DFT results

When Heusler AlCu2Hf is calculated with DFT (LDA), the volume is 14.0 Å³/atom.

We ran DFT-PBEsol on Ni3Ti2S2 (R-3m) and found that its density of states within about 0.2 eV of the Fermi level is 0.928 states/eV per atom, its shear modulus (Hill average) is 60.38 GPa, its Young's modulus (Hill average) is 159.6 GPa, its elastic constant C11 is 211.5 GPa, its elastic constant C12 is 100.8 GPa and its elastic constant C13 is 112.2 GPa.

When alpha-copper indium diselenide is calculated with AM05, the volume is 25.0 Å³/atom. Measurements on it find a volume of 24.24 Å³/atom (diffraction).

We ran DFT-PBE on LuTiH4 (P4/mmm) and found that its volume is 8.8 Å³/atom.

When rhombohedral TlSbO3 (R-3) is calculated with PET-OMAD-S (machine-learned potential), the volume is 18.0 Å³/atom. Measurements on TlSbO3 (P6322) find a volume of 17.40 Å³/atom (diffraction).

When GaAs (gallium arsenide) (+4.5% biaxial strain in the (001) plane) is calculated with LAK, the volume is 25.1 Å³/atom. Experiment gives unstrained GaAs (F-43m) a volume of 22.59 Å³/atom (diffraction).

When CsCl-type LiAg (Pm-3m) is calculated with PBE+D3 (remark: without LO-TO splitting), the highest zone-center phonon is 348 cm-1.

We ran DFT-PBEsol on trigonal Nb2TaC3 (niobium tantalum carbide) (P-3m1) and found that its volume is 11.0 Å³/atom.

When B2 CuY is calculated with DFT-PBEsol, the formation energy is -0.22 eV/atom. Experiment gives CuY (Pm-3m) a formation enthalpy of -39 kJ/mol.

When ZnSe (zinc selenide) (+0.75% biaxial strain in the (001) plane) is calculated with DFT-PBE, the volume is 23.9 Å³/atom. As measured, unstrained ZnSe (F-43m) has a volume of 22.55 Å³/atom (diffraction).

When AlB2-type yttrium diboride (-1.5% biaxial strain in the (10-10) plane) is calculated with DFT-r2SCAN, the volume is 11.9 Å³/atom. Experimentally, unstrained YB2 (P6/mmm) has a volume of 12.12 Å³/atom (diffraction).

When cubic Li2CuGe (lithium copper germanide) (F-43m) is calculated with DFT (LDA), the density of states within about 0.2 eV of the Fermi level is 0.247 states/eV per atom and the mean Fermi velocity is 9.657 10⁵ m/s.